{"compound": "cubic Ag₄Al₃Mg", "space_group": "Im3̄m", "method": "r²SCAN", "total magnetic moment per atom [Bohr magnetons per atom]": 0.0}
{"compound": "Rb3NiF6", "space_group": "I4/m", "method": "r2SCAN+U", "total magnetic moment per atom [Bohr magnetons per atom]": 0.3}
{"compound": "PbB2S4", "space_group": "Cc", "method": "PBE", "atomic volume [Å^3/atom]": 21}
{"compound": "monoclinic LiO₅SbSi", "space_group": "C2/c", "method": "r²SCAN", "atomic volume [Å^3/atom]": 12}
{"compound": "cubic BeF₂O₅P₂", "space_group": "I2₁3", "method": "r2SCAN+rVV10", "total magnetic moment per atom [Bohr magnetons per atom]": 0.0}
{"compound": "CrN", "space_group": "P63/mmc", "method": "r²SCAN", "ρ [g/cc]": 6.20, "signed distance to the hull of all other phases (positive above) [meV atom⁻¹]": 22, "atomisation energy per atom [eV/atom]": 4.98, "measured": "CrN (NaCl type, Fm-3m): density = 6.1 g/cm³ (X-ray density, X-ray powder diffraction), cohesive energy = 5.14 eV per atom"}
{"compound": "tetragonal Al₄Ni₃", "space_group": "P4/mmm", "method": "PBE", "ρ [g/cc]": 5.01, "atomisation energy per atom [eV/atom]": 4.56, "total density of states (TDOS) at EF [per eV per atom]": 0.44}
{"compound": "tetragonal CoF₆K₂Pd", "space_group": "P4/mmm", "method": "r2SCAN linear response", "linear-response magnon bandwidth W [meV]": 346, "Curie-Weiss temperature from linear response [K]": -444, "spin-wave velocity vsw from linear-response theory [km/s]": 41.4}
{"compound": "tetragonal K₂NaP₂Y", "space_group": "P4̄m2", "method": "r²SCAN", "total magnetic moment per atom [Bohr magnetons per atom]": 0.0}
{"compound": "TiP-type AsHf", "space_group": "P6₃/mmc", "method": "r2SCAN+rVV10", "atomic volume [Å^3/atom]": 20}
{"compound": "BiUSe", "space_group": "P4/nmm", "method": "r²SCAN", "remark": "the magnetic order is undecided", "largest local moment [μB]": 2.69, "net magnetization [T]": 0.41, "spin polarization ratio at the Fermi energy (absolute value) [%]": 78, "min(E_non-FM) − EFM [meV per magnetic atom]": 1}
{"compound": "FeOF", "space_group": "Pca21", "system": "transition: Néel", "method": "r2SCAN+rVV10 fit to orders", "Curie-Weiss temperature from energy mapping [K]": -1886, "magnon band width W_mag (fit to spin configurations) [meV]": 135, "magnon velocity from energy mapping [km/s]": 37.5}
{"compound": "orthorhombic BeMnTi", "space_group": "Cmcm", "method": "r2SCAN+rVV10", "formation energy per atom [eV/atom]": -0.1}
{"compound": "orthorhombic AgBiCs₂", "space_group": "Cmcm", "method": "HSEsol", "total magnetic moment per atom [Bohr magnetons per atom]": 0.0}
{"compound": "hexagonal F₃Mo₇Rb₃S₁₄", "space_group": "P6̄", "method": "r2SCAN+rVV10", "atomic volume [Å^3/atom]": 21}
{"compound": "tetragonal AgLi₂S₄V", "space_group": "P4̄2m", "method": "r²SCAN", "formation energy per atom [eV/atom]": -1.0}
{"compound": "tetragonal Mg₂PtZr₅", "space_group": "I4/mcm", "method": "r²SCAN", "formation energy per atom [eV/atom]": -0.2}
{"compound": "orthorhombic NiO₄Se", "space_group": "Cmcm", "method": "r2SCAN+U", "largest altermagnetic splitting between spin-up and spin-down bands [eV]": 0.14, "average altermagnetic (AM) splitting of opposite-spin bands [eV]": 0.022, "altermagnetic (AM) stabilisation energy ΔE = min(E_non-AM) − min(EAM) [meV per magnetic atom]": 1.9}
{"compound": "triclinic As₃Co₂NaO₁₀", "space_group": "P1̄", "method": "PBEsol+DMFT at 600 K", "relative spectral weight of the magnetic ions at the poorer edge of that gap [%]": 7}
{"compound": "tetragonal Cu₂GdSi₂", "space_group": "I4/mmm", "method": "PBE", "largest local moment [μB]": 6.97, "net magnetization [T]": 0.00, "spin polarization ratio at the Fermi energy (absolute value) [%]": 0.0, "min(E_non-FM) − EFM [meV per magnetic atom]": -1, "measured": "ordered moment = 7.2 μB (polycrystal, for Gd, 2 K, neutron powder diffraction)"}
{"compound": "orthorhombic HNiO₂", "space_group": "Pmn2₁", "method": "r²SCAN", "ρ [g/cc]": 5.25, "atomisation energy per atom [eV/atom]": 4.24, "total density of states (TDOS) at EF [per eV per atom]": 0.19, "measured": "HNiO2 (β): density = 4.62 g/cm³ (powder, X-ray diffraction)"}
{"compound": "orthorhombic AlK₂NaSb₂", "space_group": "Ibam", "method": "PBE", "formation energy per atom [eV/atom]": -0.5}
{"compound": "tetragonal Bi₂Ca", "space_group": "I4₁/amd", "method": "r²SCAN", "ρ [g/cc]": 8.13, "signed distance to the hull of all other phases (positive above) [meV atom⁻¹]": 31, "atomisation energy per atom [eV/atom]": 2.81, "total density of states (TDOS) at EF [per eV per atom]": 0.41}
{"compound": "KI3", "space_group": "R-3m", "method": "PBE", "ρ [g/cc]": 2.77, "signed distance to the hull of all other phases (positive above) [meV atom⁻¹]": 2, "atomisation energy per atom [eV/atom]": 1.96}